Computed values

compound	symmetry	case	experiment	functional	remark	result
intermetallic FeCoPd	P3m1, No. 156	+1% strain applied along the [0001] axis	-	PBEsol	-	lattice parameter a 2.621 Å; lattice parameter c 6.235 Å; ρ 9.898 g/cm³; average nearest-neighbor distance ⟨d_NN⟩ 2.495 Å; shortest bond length from Fe to its first coordination sphere 2.432 Å; largest Fe–ligand distance in the first coordination shell 2.636 Å
intermetallic NaMg14Ta	P-6m2, No. 187	-	-	MACE-MPA-0 (machine-learned potential)	without LO-TO splitting	ω_max(Γ) 243 cm⁻¹
zinc germanium nitride	P21/c, No. 14	-	ZnGeN2 (Pna21): volume 11.40 Å³/atom (diffraction)	PBEsol	-	mean atomic volume 11.9 Å^3/atom
lead selenide	-	sheet, biaxially strained in plane by +4.8%	-	HSE06@PBE	-	calculated smallest direct gap 1.879 eV